Computed values

formula  symmetry  case  theory  remark  result  observed
tetragonal Zn₂AuGaTe₄  I4̄2m  -  HSEsol  -  total magnetic moment per atom 0.00 μ_B/atom  -
tetragonal Sr₂MnSbO₆  I4/m  -  r2SCAN+U  -  average volume per atom 12.5 Å³/atom  -
triclinic In₃₁Bi₂₉O  P1  (101̄) surface  r2SCAN+rVV10  -  surface energy 0.45 J/m²  -
triclinic MnZn₅In₁₁AlSn₆Sb₂₄  P1  -  r2SCAN+rVV10  -  energy advantage of parallel spin alignment over the best alternative arrangement -3 meV per magnetic atom  -
tetragonal NaCaOF  P4/mmm  -  HSE06  -  computed bandgap energy 5.16 eV  -
Li3ScO3  R-3  -  HSE06  -  computed smallest direct band-gap energy E_g,dir 6.75 eV  -
tetragonal NbPt₅Si₂  P4/mcc  -  r2SCAN+rVV10  -  density 15.69 g/cc; decomposition energy (negative if stable) 258 meV per atom; cohesive energy 6.39 eV atom⁻¹; electronic density of states at the Fermi level N(E_F) 0.51 per eV per atom  -
tetragonal Be₂GaPN₄  I4̄2m  -  an optimally tuned hybrid (PBE-based, with a spin-orbit correction)  -  computed band gap indirectness (E_dir − E_g) from the optimally tuned hybrid 0.00 eV  -
Na2HgGeS4  I-4  -  r²SCAN  -  density 3.70 g/cc; decomposition energy (negative if stable) 22 meV per atom; cohesive energy 3.08 eV atom⁻¹  -
Cu2CdGaO4  I-42m  -  r²SCAN  -  average volume per atom 11.3 Å³/atom  -
triclinic Na₄Fe₅Ge₇O₂₄  P1  -  r2SCAN+U  -  largest site-resolved magnetic moment 3.98 Bohr magnetons; J_s 0.00 T; energy advantage of parallel spin alignment over the best alternative arrangement -69 meV per magnetic atom  -
rhombohedral RbBa₆SrBi₃Te₃  R3  (101̄0) surface  r2SCAN+rVV10  may be polar  surface energy 0.60 J/m²  -
LaIrO3  Pnma  (001) surface  r²SCAN  -  surface energy 1.65 J/m²  -
hexagonal BaZnGe  P6̄m2  -  r²SCAN  -  average volume per atom 27.5 Å³/atom  BaZnGe (P63/mmc): volume = 27.68 Å³/atom (diffraction)
monoclinic vanadium antimonate  C2/c  (011) surface  r2SCAN+rVV10  -  IP 6.26 eV  -
tetragonal Ta₃Co₂Sb₂  I4/mmm  (001) surface, slab: large  r²SCAN  -  F adsorption energy (r2SCAN) 0.73 eV  -
rhombohedral LiAl₅Sb₅I  R3m  -  r2SCAN+rVV10  -  formation enthalpy -0.36 eV atom⁻¹  -
cubic Ti₇Pt₈ZnSi₈  F4̄3m  -  r²SCAN  -  average volume per atom 16.9 Å³/atom  -
monoclinic Ge₅SiAs₄  C2/m  -  r²SCAN  -  average volume per atom 30.4 Å³/atom  -
rhombohedral K₃AuO₂  R3̄c  -  r²SCAN  -  average volume per atom 21.9 Å³/atom  -
Cu6PtO8  Pmmm  -  r²SCAN  -  modulus of rigidity 25 GPa; Young's modulus E 71 GPa  -
orthorhombic MgRhCd  Cmcm  -  LDA  -  average volume per atom 15.8 Å³/atom  -
Rh2O3(II)-type aluminum oxide  -  (211) surface  r²SCAN  -  surface energy 1.84 J/m²  Al2O3 (phase not stated): mean surface energy = 0.905 J/m² (face)
rhombohedral La₂GaAlO₆  R3̄  (101̄4) surface  r²SCAN  -  surface energy 1.32 J/m²  -
tetragonal Ac₂MgO₄  I4/mmm  -  HSE06  -  computed bandgap energy 3.51 eV  -
orthorhombic titanium digermanide  Cmcm  (041) surface  r²SCAN  -  surface energy 1.13 J/m²  -
Na2ZnH2Te  Pnma  neutral Zn vacancy, Zn-rich  r2SCAN+rVV10  -  E_form 0.69 eV  -
monoclinic Cu₃Ta₄O₁₂  C2/m  (001) surface  r²SCAN  may be polar  surface energy 1.11 J/m²  -
GdMg7Hg24SbTe31  R3m  -  r2SCAN+rVV10  the magnetic order is undecided  largest site-resolved magnetic moment 7.02 Bohr magnetons; J_s 0.04 T; energy advantage of parallel spin alignment over the best alternative arrangement 0.0 meV per magnetic atom  -
tetragonal Cs₂MgGeSe₄  I4̄2m  -  HSE06+D3  -  formation enthalpy -1.13 eV atom⁻¹  -
Be2GeSiN4  Pmc21  (010) surface  r²SCAN  -  surface energy 2.05 J/m²  -
Ba6ZnSnO2  Imm2  (010) surface  r²SCAN  on (010), N next to Ba, H to Ba and O  kinetic barrier to dissociation of surface-bound NH₃ with the r2SCAN meta-GGA 0.21 eV; E_TS(NH₃ dissociation, r²SCAN) -0.29 eV  -